Crystal; Space group; Case; Method; Remark; Result; lab value
ordered GaTe0.25Se0.25S0.5; #156; 3 + 3 superlattice; GLLB-SC; -; electron effective mass 0.24 electron masses; -
B19 TiAu; -; -; LDA; doubtful: the result may owe much to the strain of another method's geometry; magnetic moment 0.3 μB per atom; -
FeNiZn4Cd2; #123; -; SOGGA; -; magnetic moment 0.3 μB per atom; -
TiNbCoNiCu2; #156; 1 + 1 superlattice; MACE-MPA-0 (machine-learned potential); -; elastic Debye temperature 322.2 K; -
ordered Zr0.5Hf0.5Si; #31; -; PBEsol; -; density of states within about 0.4 eV of the Fermi level 0.293 states/eV per atom; -
ordered Cs0.5Rb0.5CuS0.5Se0.5; #38; 1 + 1 superlattice; PET-MAD-S 1.6 (machine-learned potential); -; bulk modulus 17 GPa; -
Al2AsP; P-6m2; 3 + 3 superlattice; GFN1-xTB (tight binding); -; "shear modulus (Hill average) 30.13 GPa; Young's modulus (Hill average) 80.75 GPa; Poisson's ratio (Hill average) 0.340; longitudinal speed of sound in a polycrystal 5.646 km/s; transverse speed of sound in a polycrystal 2.781 km/s; elastic Debye temperature 361.3 K"; -
NaYbSe2; #194; -; r²SCAN-L; -; electron effective mass 0.55 electron masses; -
ordered Hf2In0.5Ga0.5C; #166; 1 + 1 superlattice; r2SCAN; -; volume 17 Å³ per atom; -
BaAg2; #191; -; SevenNet-0 (machine-learned potential); -; volume 31 Å³ per atom; BaAg2 (Imma): volume 28.16 Å³/atom (diffraction)
Sc2Se3; -; two-dimensional crystal; r2SCAN; doubtful: it includes the strain energy of another functional's geometry; formation energy -1.9 eV per atom; -
GeP; -; two-dimensional crystal; HLE17; -; electron affinity 5.4 eV; -
L12 NbCo3; Pm-3m; -; r2SCAN; -; formation energy 0.0 eV per atom; NbCo3 (phase not stated): formation enthalpy -0.153 eV/atom (298 K)
Nb2Se3; #11; -; HSE06; -; density of states within about 0.4 eV of the Fermi level 0.322 states/eV per atom; -
Ca2Al4SnGe; Cmmm; -; PBEsol; -; volume 20 Å³ per atom; -
ZrV2Mn; #123; -; r2SCAN; -; formation energy 0.1 eV per atom; -
ordered Mg2Zn0.5Hg0.5As2; #156; 1 + 1 superlattice; EV93; -; computed band gap 0.2 eV; -
Ta2WAl; #123; -; PBEsol; -; formation energy -0.1 eV per atom; -
Ba8PbGeP2; #123; 2 + 2 superlattice; HSEsol; -; density of states within about 0.4 eV of the Fermi level 0.465 states/eV per atom; -
TiGeO4; P-421m; 2 + 2 superlattice; PBEsol; -; "onset of strong absorption (10 per μm) 2.963 eV; reflectance at 589 nm 21.06 %; extinction coefficient at 589 nm 0.014; refractive index at 193 nm 2.520"; -
TiCrMo2C2N2; P3m1; 1 + 1 superlattice; PBEsol; -; "density of states within about 0.4 eV of the Fermi level 0.444 states/eV per atom; spin polarisation near the Fermi level -3.07 %; largest spin moment on one atom 0.332 μB"; -
PtAuAl; #65; 1 + 1 superlattice; PBEsol; -; volume 15 Å³ per atom; -
LaSc2Si; #63; -; r2SCAN; -; computed band gap 0.0 eV; -
CrCo2Ru; #119; -; PBEsol; -; volume 11 Å³ per atom; -
ordered LaGe0.25Si0.75; #25; -; HSE06; -; computed band gap 0.0 eV; -
TaRu2In; #225; -; HSE06; doubtful; computed band gap 0.4 eV; -
FeNi2; #164; -; MGGAC; -; "density of states within about 0.4 eV of the Fermi level 0.784 states/eV per atom; spin polarisation near the Fermi level -66.13 %; largest spin moment on one atom 2.886 μB"; -
VCrN; #157; 1 + 1 superlattice; RPA@r²SCAN; -; formation energy -0.7 eV per atom; -
TiAg3; #59; -; PET-MAD-S 1.6 (machine-learned potential); -; volume 17 Å³ per atom; -
V2Ru3Ge2; #160; -; r2SCAN; -; formation energy -0.4 eV per atom; -
ordered Ba0.75Sr0.25CaSn0.5Si0.5; #1; 2 + 2 superlattice; r2SCAN; -; mean distance from Si to its 9 nearest neighbours 3.402 Å; -
Ni3GaTe2; -; two-dimensional crystal; r²SCAN+D3(BJ); -; formation energy -0.2 eV per atom; -